First-principles data

Crystal  Space group  Case  Method  Remark  Highest-frequency Γ mode without LO–TO splitting [cm^-1]  measured
TiSiO$_{4}$  F$\bar{4}$3m  -  DFT-PBEsol  without LO-TO splitting  1071  -
TiNbSi$_{2}$  Pmmm  +1.5% uniaxial strain along [010]  DFT (LDA)  without LO-TO splitting  403  -
Sn3C2Ge  P3m1  -  PET-OMat-S (machine-learned potential)  without LO-TO splitting  531  -
Li$_{2}$SrGa$_{2}$  I4/mmm  +3% biaxial strain in the (001) plane, other dimensions held  DFT-PBE  without LO-TO splitting  309  -
HfWN$_{2}$  P$\bar{6}$  -  SevenNet-l3i5 (machine-learned potential)  without LO-TO splitting  671  -
Hf2TaC3  I4/mmm  -  DFT-PBE  without LO-TO splitting  644  -
PbGe$_{3}$  P3m1  -  DFT-PBEsol  without LO-TO splitting  261  -
Sn$_{3}$Si$_{2}$GeS$_{12}$  P2  at 2.5 GPa  DFT-PBE  without LO-TO splitting  527  -
diamond-cubic Ge  Fd-3m  -  GFN1-xTB (tight binding)  without LO-TO splitting  229  highest zone-centre phonon = 300 cm⁻¹ (at room temperature, by Raman spectroscopy, on intrinsic Ge)
ZrTiH$_{2}$  Pmmm  -  SevenNet-0 (machine-learned potential)  without LO-TO splitting  1483  -
2H-GaSb  -  +2.4% uniaxial strain along [11-20], other dimensions held  DFT-PBEsol  without LO-TO splitting  215  GaSb (F-43m): highest zone-centre phonon = 226 cm⁻¹ (by Raman scattering, on a bulk sample)
Pt$_{3}$S$_{4}$  Fd$\bar{3}$m  -  PET-OMat-S (machine-learned potential)  without LO-TO splitting  398  -